In the lab, unstrained RbMnSb (P4/nmm) shows a = 4.733, c = 8.464 Å (diffraction). RbMnSb (space group P4/nmm) (+3% biaxial strain in the (001) plane) was studied in PBEsol, where its a-axis lattice constant equals 4.702 Å, its c lattice constant equals 8.299 Å, its density ρ equals 4.745 g/cm³, its mean nearest-neighbor separation equals 3.040 Å, its min. Sb–1NN distance equals 2.749 Å and its longest center-to-vertex distance in the Sb coordination polyhedron equals 2.749 Å. ScNbS4 (space group P2/m) (+2.25% biaxial strain in the (100) plane) was studied in PBE+D3(BJ), where its a-axis lattice constant equals 5.504 Å, its cell parameter along the b axis equals 3.566 Å, its c lattice constant equals 6.277 Å, its density ρ equals 3.587 g/cm³, its mean nearest-neighbor separation equals 2.470 Å and its min. Sc–1NN distance equals 2.545 Å. Within PBE+D3(BJ), CdZnP2S6 (space group C2) is found to have an a-axis lattice constant of 6.058 Å, a cell parameter along the b axis of 10.49 Å, a c lattice constant of 6.724 Å, a density ρ of 3.514 g/cm³, a mean nearest-neighbor separation of 2.154 Å and a ∠(a, c) of the conventional cell of 107.2 degrees. Within r²SCAN, Mg3Zn5O8 (space group Pm) is found to have an a-axis lattice constant of 7.639 Å, a cell parameter along the b axis of 3.255 Å, a c lattice constant of 7.642 Å, a density ρ of 4.628 g/cm³, a mean nearest-neighbor separation of 1.967 Å and a ∠(a, c) of the conventional cell of 94.83 degrees. In experiments on unstrained Si3N4 (β, P63/m), a = 7.595 Å and the density is 3.214 g/cm³ (single crystal, X-ray structural data). β-Si3N4 (space group P6_3/m) (+1.5% uniaxial strain along [0001]) was studied in PBE, where its a-axis lattice constant equals 7.640 Å, its c lattice constant equals 2.969 Å, its density ρ equals 3.104 g/cm³, its mean nearest-neighbor separation equals 1.744 Å, its min. N–1NN distance equals 1.742 Å and its longest center-to-vertex distance in the N coordination polyhedron equals 1.759 Å. Ge2Sc2Te5 (space group P-3m1) (-2.4% biaxial strain in the (0001) plane) was studied in rVV10, where its a-axis lattice constant equals 4.133 Å, its c lattice constant equals 17.55 Å, its density ρ equals 5.583 g/cm³, its mean nearest-neighbor separation equals 2.933 Å, its min. Ge–1NN distance equals 2.990 Å and its longest center-to-vertex distance in the Ge coordination polyhedron equals 3.014 Å. Measurements on InSbNi2O6 (R3) find a = 5.216, c = 14.014 Å (ordered corundum derivative (Ni3TeO6 type), powder, hexagonal setting, quoted from earlier experiment). InSbNi2O6 (space group R3) was studied in PBEsol, where its a-axis lattice constant equals 5.204 Å, its c lattice constant equals 13.98 Å, its density ρ equals 6.837 g/cm³, its mean nearest-neighbor separation equals 2.019 Å, its min. In–1NN distance equals 2.114 Å and its longest center-to-vertex distance in the In coordination polyhedron equals 2.268 Å. Cu5CoSn2 (space group Pmm2) was studied in PBE, where its a-axis lattice constant equals 4.311 Å, its cell parameter along the b axis equals 5.387 Å, its c lattice constant equals 4.891 Å, its density ρ equals 8.978 g/cm³, its mean nearest-neighbor separation equals 2.606 Å and its min. Cu–1NN distance equals 2.573 Å.